DFT results

[DFT-LDA] CoCu₂Ru₂ (space group Immm, #71), on the lattice of Ru2Rh2Co: net moment = 0.22 μB per atom
[PET-OMAD-S (machine-learned potential)] EuGe2-type BaSi₂: volume = 24.6 Å³ per atom [measured: volume = 25.20 Å³/atom (diffraction)]
[DFT (PBEsol)] LaAlSi (space group P-6m2), on the lattice of LaAlGe (remark: doubtful): mean Fermi velocity = 3.365 10⁵ m/s
[MACE-MPA-0 (machine-learned potential)] BaLiP (space group P6₃/mmc, #194): volume = 25.5 Å³ per atom
[HSE06 hybrid DFT] Sr3VPO8 (space group R3m): elastic Debye temperature = 404.8 K
[MACE-MPA-0 (machine-learned potential)] BiGaNb₆ (space group Pm-3, #200): bulk modulus = 151 GPa
[r2SCAN meta-GGA] TaRbF₆ (space group Fm-3m, #225), +1% uniaxial strain along [001]: density = 2.979 g/cm³, mean distance to the nearest neighbour = 2.020 Å, shortest distance from Ta to its first shell of neighbours = 1.907 Å, longest distance from Ta to its first shell of neighbours = 1.908 Å, mean transverse strain = -0.053 %
[TPSS] AlPN₂ (space group P-4m2, #115): volume = 10.8 Å³ per atom
[DFT (PBEsol)] InTeS (space group Cmcm, #63): density of states within about 0.2 eV of the Fermi level = 0.247 states/eV per atom
[HSE06 hybrid DFT] WRbF₆ (space group R-3, #148), on the lattice of RbCrF6 (remark: doubtful: the cells may be in different spin or electronic states, so their differences needn't come from the stated change): theoretical band gap = 0.00 eV
[r2SCAN+D3(BJ)-ATM] Al₃RuTaTi (space group Amm2, #38): density of states within about 0.2 eV of the Fermi level = 0.599 states/eV per atom
[DFT (PBEsol)] Li2YRhO4 (space group P2/m): shear modulus (Hill average) = 51.61 GPa, Young's modulus (Hill average) = 133.8 GPa, Poisson's ratio (Hill average) = 0.296, longitudinal speed of sound in a polycrystal = 5.745 km/s, transverse speed of sound in a polycrystal = 3.091 km/s
[DFT (PBEsol)] B19 NiTi (space group Pmma, #51) (remark: doubtful: it relaxed to a cell whose proportions differ from the given one's by over 8%): volume = 13.0 Å³ per atom [measured: NiTi (P21/m): volume = 13.68 Å³/atom (diffraction)]
[DFT (PBEsol)] In₃ZnBa₂ (space group Cm, #8): resistivity at 300 K = 62.2 μΩ cm
[optPBE-vdW] SrHfO3 (space group Cmcm), +3% biaxial strain in the (010) plane: volume = 14.5 Å³ per atom
[vdW-DF2] Sn₃AsO₄F₃ (space group R3, #146): energy of formation = -1.90 eV per atom
[HSE12s] ZnPt₄Ag₃ (space group I4/mmm, #139): volume = 15.7 Å³ per atom
[HISS+SOC] SnNi₂La₂ (space group Immm, #71): density of states within about 0.2 eV of the Fermi level = 0.234 states/eV per atom
[r2SCAN meta-GGA] InZnTiHf (space group P4mm, #99): volume = 18.3 Å³ per atom
[mTASK] TaTlKCsSe₄ (space group I222, #23) (remark: doubtful): hole mass (harmonic mean over directions) = 1.581 m_e
[WC] AgSbS (space group C2/m, #12), at 6 GPa: volume = 20.5 Å³ per atom
[r2SCAN meta-GGA] InGaAlP3 (space group P3m1): lattice constant a = 3.961 Å, lattice constant c = 9.751 Å, density = 3.815 g/cm³, mean distance to the nearest neighbour = 2.390 Å
[r2SCAN meta-GGA] ordered Hf₀.₅Ti₂.₅WZn₂ (space group I4/mmm, #139): volume = 16.0 Å³ per atom
[DFT (PBEsol)] PtK₄P₂S₈ (space group P-1, #2): lowest optical phonon at the zone centre (negative if imaginary) = 41.83 cm⁻¹